- orthorhombic indium gallium zinc oxide (ZnInGaO$_4$) (Imma), temperature: 300, bands: hse06, carriers: electrons, doping: 19: AMSET (r2SCAN's bands fitted to HSE06's, with spin-orbit coupling) mobility of electrons at 300 K by AMSET 264 cm²/(V s), mobility of electrons at 300 K by AMSET along the second-best axis 251 cm²/(V s), share of polar phonons in the pure crystal's scattering of electrons at 300 K 97 %, rate at which polar phonons scatter electrons in the pure crystal at 300 K 25.2 per ps, mobility with 10¹⁹ electrons per cm³ at 300 K by AMSET 173 cm²/(V s), conductivity with 10¹⁹ electrons per cm³ at 300 K by AMSET 277 S/cm [observed: ZnInGaO4 (amorphous): electron mobility = 20.8 cm²/(V s) (7.7e+19 carriers per cm³, 298 K, Hall mobility, n-type, nominal target composition, film Zn content differs, van der Pauw)]
- Ga3AlO6 (Cm), temperature: 300, carriers: electrons, doping: 19: AMSET in r2SCAN with spin-orbit coupling mobility of electrons at 300 K by AMSET 202 cm²/(V s), Seebeck coefficient with 10¹⁹ electrons per cm³ at 300 K by AMSET -128 μV/K, peak power factor with electrons at 300 K by AMSET 3.5 μW/(cm K²)
- tetragonal GaCuCl$_4$ (P$\bar{4}$2c), temperature: 300, bands: hse06, carriers: electrons, doping: 19: AMSET without the carriers' screening of phonons (r2SCAN's bands fitted to HSE06's, with spin-orbit coupling) mobility of electrons at 300 K by AMSET 21 cm²/(V s), mobility of electrons at 300 K by AMSET along the second-best axis 21 cm²/(V s), share of polar phonons in the pure crystal's scattering of electrons at 300 K 96 %, rate at which polar phonons scatter electrons in the pure crystal at 300 K 162.2 per ps, mobility with 10¹⁹ electrons per cm³ at 300 K by AMSET 15 cm²/(V s), conductivity with 10¹⁹ electrons per cm³ at 300 K by AMSET 24 S/cm
- cinnabar mercury telluride (P3$_1$21), temperature: 300, bands: hse06, carriers: electrons, doping: 19: AMSET without the carriers' screening of phonons (r2SCAN's bands fitted to HSE06's, with spin-orbit coupling) mobility of electrons at 300 K by AMSET 100 cm²/(V s), mobility of electrons at 300 K by AMSET along the second-best axis 78 cm²/(V s), share of polar phonons in the pure crystal's scattering of electrons at 300 K 98 %, rate at which polar phonons scatter electrons in the pure crystal at 300 K 63.3 per ps, mobility with 10¹⁹ electrons per cm³ at 300 K by AMSET 100 cm²/(V s), conductivity with 10¹⁹ electrons per cm³ at 300 K by AMSET 160 S/cm [observed: HgTe (F-43m): electron mobility = 22000 cm²/(V s) (295 K)]
- AgZnAuSiTe4 (I-4), temperature: 300, bands: hse06, carriers: electrons, doping: 19: AMSET without the carriers' screening of phonons (r2SCAN's bands fitted to HSE06's, with spin-orbit coupling) mobility of electrons at 300 K by AMSET 822 cm²/(V s), mobility of electrons at 300 K by AMSET along the second-best axis 753 cm²/(V s), share of polar phonons in the pure crystal's scattering of electrons at 300 K 95 %, rate at which polar phonons scatter electrons in the pure crystal at 300 K 17.5 per ps, mobility with 10¹⁹ electrons per cm³ at 300 K by AMSET 369 cm²/(V s), conductivity with 10¹⁹ electrons per cm³ at 300 K by AMSET 591 S/cm
- monoclinic CdMg$_3$Sb$_4$ (P2$_1$), temperature: 300, bands: hse06, carriers: electrons, doping: 19: AMSET without the carriers' screening of phonons (r2SCAN's bands fitted to HSE06's, with spin-orbit coupling) mobility of electrons at 300 K by AMSET 229 cm²/(V s), mobility of electrons at 300 K by AMSET along the second-best axis 244 cm²/(V s), share of polar phonons in the pure crystal's scattering of electrons at 300 K 98 %, rate at which polar phonons scatter electrons in the pure crystal at 300 K 26.4 per ps, mobility with 10¹⁹ electrons per cm³ at 300 K by AMSET 173 cm²/(V s), conductivity with 10¹⁹ electrons per cm³ at 300 K by AMSET 276 S/cm
- monoclinic AlInZn$_4$MgO$_8$ (Pm), temperature: 300, carriers: electrons, doping: 19: AMSET in r2SCAN mobility of electrons at 300 K by AMSET 134 cm²/(V s), Seebeck coefficient with 10¹⁹ electrons per cm³ at 300 K by AMSET -130 μV/K, peak power factor with electrons at 300 K by AMSET 2.6 μW/(cm K²)